DFT results

Within HSE06, calcite CaCO3 (R-3c) (at 2.5 GPa) is found to have a calculated band gap of 7.16 eV.
CuLaLuNi (Amm2) was studied in SCAN, where its calculated band gap equals 0.00 eV.
Within HSE06, Zn2SSe (P3m1) (+2.25% uniaxial strain along [0001], other dimensions held) is found to have a calculated band gap of 2.50 eV.
ordered Mg₀.₅Cd₀.₂₅Zn₀.₂₅O (I-42m) was studied in PBE0, where its calculated band gap equals 3.70 eV.
Within PBEsol+D3(BJ), C₅N₄ (R3c) is found to have a calculated band gap of 5.52 eV.
AgNbO₃ (P4mm) was studied in r2SCAN, where its calculated band gap equals 1.84 eV. Measurements on AgNbO3 (Pbcm) find a band gap of 2.8 eV (polycrystal, UV-vis absorption).
ReTi₂V₉ (Cmmm) (+3% (010) biaxial strain) was studied in PBEsol, where its calculated band gap equals 0.00 eV.
Within r2SCAN, CoPrSi (P4/nmm) (remark: 4f levels left out) is found to have a calculated band gap of 0.00 eV.
BiIn₃Te₆ (R3m) was studied in HSE06, where its calculated band gap equals 0.00 eV.
Within HISS, RbSeO4 (P-1) (on the lattice of KSeO4) is found to have a calculated band gap of 7.25 eV.
BaLa₂O₆Sn (R3) was studied in WC, where its calculated band gap equals 3.11 eV.
Within HSE06, AgAs₃ (R-3m) is found to have a calculated band gap of 0.00 eV.
SSe₂Sr₃ (P-3m1) ([1-100] axis strained uniaxially by -0.5%) was studied in HISS, where its calculated band gap equals 3.48 eV.
BaCu₂Mg₂ (I4/mmm) was studied in r2SCAN, where its calculated band gap equals 0.00 eV.
Within r2SCAN0, C₃Si₂Ti (I-4m2) is found to have a calculated band gap of 2.55 eV.
GaNa₃O₈P₂ (C2/m) was studied in PBEsol, where its calculated band gap equals 4.01 eV.